* Cu3Sn (P63/mmc): r²SCAN atomic volume 14 Å³ per atom [experimental value: Cu3Sn (Cmcm): volume 14.29 Å³/atom (293 K, diffraction)]